crystal & symmetry & case & measured & method & volume [Å³ per atom] \\
\hline
Ti$_2$CN & Pmm2, No. 25 & +1.6% uniaxial strain along [010] & - & PET-OMat-S (machine-learned potential) & 10.4 \\
Ni$_2$InSb & Pmn2$_1$, No. 31 & -1% uniaxial strain along [010] & - & GGA-PBEsol & 16.0 \\
SrPbGeO4 & P212121 & +1.5% biaxial strain in the (010) plane & - & PET-MAD-S 1.6 (machine-learned potential) & 16.0 \\
PtAl$_2$ & P4/mmm, No. 123 & - & PtAl2 (Fm-3m): volume = 17.20 Å³/atom (diffraction) & MACE-MPA-0 (machine-learned potential) & 17.6 \\
ZnS & R3m, No. 160 & - & ZnS (8-layer polytype, P63mc): volume = 19.71 Å³/atom (diffraction) & MACE-MPA-0 (machine-learned potential) & 20.2 \\
Fe$_2$PtPd & P4/mmm, No. 123 & no spin & - & GGA-PBE & 13.0 \\
Al$_2$Se$_3$ & R3, No. 146 & +1.5% biaxial strain in the (0001) plane & unstrained Al2Se3 (Cc): volume = 24.63 Å³/atom (diffraction) & GGA-PBEsol & 24.9 \\
PtCu3 & Pm-3m & - & - & r²SCAN & 12.5 \\
La$_2$Se$_2$HI & Pmm2, No. 25 & -1% biaxial strain in the (100) plane & - & GGA-PBEsol & 26.0 \\
Sn$_2$GeSi & P3m1, No. 156 & - & - & PET-OMAD-S (machine-learned potential) & 27.6 \\
TiSiC$_2$ & P-4m2, No. 115 & - & - & LDA & 11.4 \\
rock-salt AgCl & - & +3% uniaxial strain along [001] & unstrained AgCl (Fm-3m): volume = 21.33 Å³/atom (diffraction) & PET-MAD-S 1.6 (machine-learned potential) & 21.7 \\